DFT results

formula, space group, case, method, remark, result, experiment
tetragonal O₉Pb₃Ru₂Sn, No. 123, -2% (100) biaxial strain, DFT-PBEsol, -, net spin moment 0.2 μB/atom, -
tetragonal Al₂CoNi, No. 123, -, DFT-r2SCAN, doubtful: it includes the strain energy of another functional's geometry, ΔHf -0.6 eV per atom, -
rhombohedral BiLiO₃, No. 161, -, DFT (LDA), -, G_VRH 64.35 GPa; Hill Young's modulus EH 157.8 GPa; elastic modulus C11 179.5 GPa; elastic modulus C12 51.19 GPa; elastic modulus C13 61.74 GPa, -
trigonal GaInSSe, No. 156, P = 4 GPa, GW (G0W0 from PBE), -, calculated lowest direct bandgap 1.565 eV, -
tetragonal ordered Sn₀.₂Si₀.₈C, No. 119, -, DFT-PBE, -, G_VRH 154.0 GPa; Hill Young's modulus EH 364.3 GPa; elastic modulus C11 433.7 GPa; elastic modulus C12 24.08 GPa; elastic modulus C13 118.9 GPa, -
zinc-blende CdTe, F-43m, +1% biaxial strain in the (111) plane, DFT-PBEsol, -, E_strain 1.408 meV/atom; half-trace of the in-plane stress tensor (compression negative) 0.730 GPa, -
spinel Ge₃N₄, -, +0.75% (001) biaxial strain, PET-MAD-S 1.6 (machine-learned potential), -, minimum optical phonon frequency ω_min at the Γ point (imaginary modes negative) 145.7 cm-1, -
GeSiO4, Pmn21, -, rigid-ion Morse (force field), -, minimum optical phonon frequency ω_min at the Γ point (imaginary modes negative) 154.1 cm-1, -
cubic perovskite BaO₃Ti, -, +0.75% (001) biaxial strain, optB86b-vdW, -, electron effective mass m* 0.59 m_e, unstrained BaO3Ti (P4mm): electron mass 6.5 m_e
orthorhombic ordered Ge₀.₂₅Si₀.₇₅, No. 31, "ε_biax = +3% in the (010) plane, all other strains zero", GFN1-xTB (tight binding), without LO-TO splitting, top zone-centre optical mode 388 cm-1, "Ge0.25Si0.75 (diamond-type random alloy, Fd-3m): highest zone-centre phonon 502 cm⁻¹ (film, 300 K, Raman scattering)"
Mg10GeBi, C2, -, SevenNet-0 (machine-learned potential), -, compression modulus 38 GPa, -
Ga2AlN3, P3m1, +2.25% shear strain between [1-100] and [0001], DFT-PBE, -, electron effective mass m* 0.19 m_e, -
rock-salt NaBr, Fm-3m, at 1.5 GPa, DFT-r2SCAN, -, atomic volume 25 Å³ per atom, NaBr (Fm-3m) at ambient pressure: volume 26.64 Å³/atom (diffraction)
monoclinic AgBi₃Na₂S₆, No. 12, -, DFT-HSE06, "doubtful: the step to a band edge, which was taken from another method's bands, may not hold here", calculated lowest direct bandgap 2.032 eV, -
trigonal ordered MgS₀.₅Se₀.₅, No. 156, -, DFT-PBEsol, -, G_VRH 16.08 GPa; Hill Young's modulus EH 43.77 GPa; elastic modulus C11 76.64 GPa; elastic modulus C12 45.06 GPa; elastic modulus C13 39.24 GPa, -
orthorhombic Ga₂HfMn, No. 65, lattice fixed to that of TiMnGa₂, AM05, -, D(E) averaged from about 0.2 eV below to about 0.2 eV above EF 0.559 states/eV per atom; spin polarisation of the electronic states near the Fermi level -4.61 %; max. atomic spin moment ms 2.120 Bohr magnetons, -
zinc-blende GaN, -, -, DFT (LDA), without LO-TO splitting, top zone-centre optical mode 553 cm-1, highest zone-centre phonon 552 cm⁻¹
tetragonal Co₃Cu₂Ni₃, No. 99, -, SevenNet-l3i5 (machine-learned potential), -, compression modulus 212 GPa, -
PbSiP2, R3m, "+1.6% biaxial strain in the (0001) plane, other dimensions held", PBE+D3(BJ), -, calculated lowest direct bandgap 0.711 eV, -
tetragonal perovskite O₃PbV, -, (100)-layered antiferromagnetic order, optB86b-vdW, -, max. atomic spin moment ms 0.878 Bohr magnetons, -
hexagonal La₂O₂S, -, -, HSE06@PBE, -, calculated lowest direct bandgap 4.797 eV, -
YHF, F-43m, at 12 GPa, DFT-PBE, -, a 5.234 angstrom; density 5.044 g cm⁻³; nearest-neighbor distance averaged over all atoms 2.267 angstrom, -
trigonal Al₂As₃Ga₄P₃, No. 156, -, GFN1-xTB (tight binding), -, elastic modulus C44 24.06 GPa; Hill-averaged Poisson ratio 0.274; empirically predicted hardness HV 4.715 GPa; longitudinal sound speed in the polycrystalline material 5.021 km/s; polycrystalline transverse sound velocity 2.803 km/s; ΘD (elastic) 328.4 K, -
trigonal O₂Ti, No. 152, -, DFT-PBEsol, -, calculated band-gap energy 3.4 eV, O2Ti (phase not stated): band gap 3.0 eV (bulk)
trigonal Al₂GaSb₃, No. 156, P = 1 GPa, PET-OMat-S (machine-learned potential), without LO-TO splitting, top zone-centre optical mode 324 cm-1, -
orthorhombic CCr₂MoN₂, No. 38, P = 2 GPa, DFT-r2SCAN, -, D(EF) 0.560 states/eV per atom, -
tetragonal CGeSi₂, No. 115, -0.8% uniaxial deformation along [110], GFN1-xTB (tight binding), -, D(E) averaged from about 0.2 eV below to about 0.2 eV above EF 0.110 states/eV per atom; E_strain 0.436 meV/atom; axial stress under uniaxial loading (tensile positive) -0.984 GPa, -
CsNa2, P63/mmc, -, DFT (LDA), -, atomic volume 48 Å³ per atom, -
gamma′-Co₃Ta, -, -, EAM (force field), -, atomic volume 12 Å³ per atom, volume 12.36 Å³/atom (diffraction)
Pb2RuNbO6, P4/mmm, on the lattice of Ba2RuNbO6, PW91, doubtful, spin polarisation of the electronic states near the Fermi level -57.05 %, -
NiTa2O6, P42/mnm, spins ferromagnetic, LDA (VWN), -, net spin moment 0.2 μB/atom, -
hexagonal N₃Ta₂V, No. 174, -, DFT (LDA), -, ΔHf -1.5 eV per atom, -